First-principles data

crystal & symmetry & system & experimental value & method & remark & result \\
\hline
InAgOF₂ & Pnma & - & - & r2SCAN+rVV10 & - & magnetization M 0.00 μ_B/atom \\
Nb2O5 & P42/m & - & Nb2O5 (orthorhombic, Pbam): band gap = 3.5 eV & HSE & - & theoretical minimum vertical gap between the valence and conduction bands 4.13 eV \\
CrRh2Se4 & C2/m & - & - & r²SCAN & - & formation energy -0.56 eV atom⁻¹ \\
Cu₃AsTe₄ & Pmn2₁ & - & - & r²SCAN & - & mass per unit volume 6.10 g/cm^3; decomposition energy (negative if stable) 18 meV atom⁻¹; cohesive energy Ec 3.01 eV atom⁻¹; N(EF) 0.42 per eV per atom \\
Mn2Cr5SbO12 & P-1 & (001) surface & - & r²SCAN & on (001), next to Mn and O & r²SCAN co-adsorption energy of adjacent H₂ fragments -0.18 eV \\
Ca₄Ba₃H₁₂Br₂ & P-6 & Ca-site Na (Na_Ca) & - & derived from HSE06, and from the study of a defect (r2SCAN, against HSE06's band edges) & - & energy distance of the dopant acceptor level from the valence or conduction band edge, whichever is closer 1.96 eV \\
VGaNa₄N₄ & I222 & - & - & HSE & - & theoretical minimum vertical gap between the valence and conduction bands 3.06 eV \\
NaBC & P63/mmc & - & - & r²SCAN & - & formation energy -0.12 eV atom⁻¹ \\
IrLi₂O₃ & P-1 & - & - & r²SCAN & - & modulus of rigidity 69 GPa; modulus of elasticity 177 GPa \\
Th₂LaCaN₄ & P2/m & - & - & r²SCAN & - & formation energy -1.64 eV atom⁻¹ \\
monoclinic Cu₂SiS₃ & Cc & (010) face, sites: 1 & - & RPA, on RPBE's structures & - & E_ads(H) from the RPA 0.02 eV \\
Li10Co(AsO4)4 & Pm & - & - & r2SCAN+U & - & magnetization M 0.00 μ_B/atom \\
Ga₂BeSe₄ & I-4 & - & - & r2SCAN+rVV10 & - & magnetization M 0.00 μ_B/atom \\
Ir₂W & Cmcm & - & - & r²SCAN & - & bulk modulus B0 371 GPa \\
ε-Fe2N-type V₂C & - & (2-1-12) face & - & r²SCAN & - & surface formation energy 3.31 J/m² \\
Co₂Er₃Ge₃ & Cmcm & - & - & r²SCAN & - & formation energy -0.75 eV atom⁻¹ \\
Bi₅PtSr₈ & I-4 & (001) face & - & r2SCAN+rVV10 & - & surface formation energy 0.67 J/m² \\
TiMgO₂ & P6₃/mmc & - & - & r2SCAN, harmonic & - & softest optical mode frequency at the Γ point (r2SCAN, negative for an unstable mode) 162 cm-1; highest zone-centre mode frequency from r²SCAN, neglecting LO–TO splitting 711 cm-1; DFT (r2SCAN) frequency of the lowest-lying period-doubling lattice mode (imaginary taken as negative) 94 cm-1; r²SCAN minimum phonon frequency (negative if imaginary, otherwise set to 0) 0 cm-1; maximum phonon wavenumber at the r2SCAN level 731 cm-1; average phonon frequency (r2SCAN) 406 cm-1 \\
Pa₄N₅Te₃ & Cmcm & - & - & r²SCAN & - & formation energy -1.77 eV atom⁻¹ \\
InGa3(BO3)4 & P21/c & - & - & r2SCAN+rVV10, averaged at 300 K & - & avg. mh* 2.99 m_0 \\
W₂Cs₂O₇ & P-1 & - & - & r²SCAN & - & formation energy -2.33 eV atom⁻¹ \\
rutile-type ZrO₂ & - & - & ZrO2 (monoclinic, P21/c): smallest direct gap = 5.3 eV (electron energy loss spectroscopy) & HSE & - & theoretical minimum vertical gap between the valence and conduction bands 5.23 eV \\
ZnSnP2 & P-3m1 & (0001) surface & - & r2SCAN+rVV10 & - & work function Φ 5.99 eV \\
FeAs₂O₄ & P4₂/mbc & - & - & r2SCAN+U & - & mass per unit volume 4.38 g/cm^3; decomposition energy (negative if stable) 0 meV atom⁻¹ \\